With PBEsol, we obtain for MgSiAs2 (space group Pna21) (remark: without LO-TO splitting) a maximum zone-center phonon frequency (no LO-TO splitting) of 400 cm-1.

With r2SCAN, we obtain for AgAuPd$_2$Si$_4$Sr$_2$ (space group No. 21) (remark: without LO-TO splitting) a maximum zone-center phonon frequency (no LO-TO splitting) of 351 cm-1.

With LDA, we obtain for CsCl-type LiPd (space group Pm-3m) (+3% biaxial strain in the (111) plane, other dimensions held) (remark: without LO-TO splitting) a maximum zone-center phonon frequency (no LO-TO splitting) of 402 cm-1.

Calculations on AlHf$_4$N$_4$ (space group No. 87) (at 4 GPa) with r2SCAN (remark: without LO-TO splitting) yield a maximum zone-center phonon frequency (no LO-TO splitting) of 566 cm-1.

With r2SCAN, we obtain for Pd$_7$Zn (space group No. 139) (remark: without LO-TO splitting) a maximum zone-center phonon frequency (no LO-TO splitting) of 224 cm-1.

With PET-MAD-S 1.6 (machine-learned potential), we obtain for Cl$_6$Cs$_2$MgPb (space group No. 225) (remark: without LO-TO splitting) a maximum zone-center phonon frequency (no LO-TO splitting) of 281 cm-1.

With PBEsol, we obtain for Au$_7$V (space group No. 225) (remark: without LO-TO splitting) a maximum zone-center phonon frequency (no LO-TO splitting) of 179 cm-1.

With PBEsol, we obtain for GaHf$_2$N (space group No. 194) (+1.5% uniaxial strain along [1-100]) (remark: without LO-TO splitting) a maximum zone-center phonon frequency (no LO-TO splitting) of 552 cm-1.

Experiment gives OSr (Fm-3m) a highest zone-centre phonon of 227 cm⁻¹ (infrared dielectric response). With LDA, we obtain for rock-salt OSr (space group No. 225) (remark: without LO-TO splitting) a maximum zone-center phonon frequency (no LO-TO splitting) of 218 cm-1.

Calculations on AgCuGa2O4 (space group P-6m2) (at 4.5 GPa) with r2SCAN (remark: without LO-TO splitting) yield a maximum zone-center phonon frequency (no LO-TO splitting) of 765 cm-1.

With PBEsol, we obtain for MgNa$_2$Se$_4$Si (space group No. 121) (on the lattice of Na2CdSiSe4) (remark: without LO-TO splitting) a maximum zone-center phonon frequency (no LO-TO splitting) of 405 cm-1.

With PBEsol, we obtain for Cs$_2$O$_4$Te (space group No. 139) (remark: without LO-TO splitting) a maximum zone-center phonon frequency (no LO-TO splitting) of 716 cm-1.